potassium cyanide (space group Pmmn) by DFT (LDA) -> calculated direct band gap 5.04 eV
Cu2Rb2S4Ti (space group P42/mcm), using the r²SCAN-relaxed structure by PBE0 -> calculated direct band gap 3.73 eV
Na6OS8Si3 (space group P21/c) by RPBE -> calculated direct band gap 3.44 eV
Tl2Hg3Te4 (space group C2/c) by HSE06+D3 -> calculated direct band gap 1.07 eV; vs experiment: optical gap 0.9 eV (at an unstated temperature)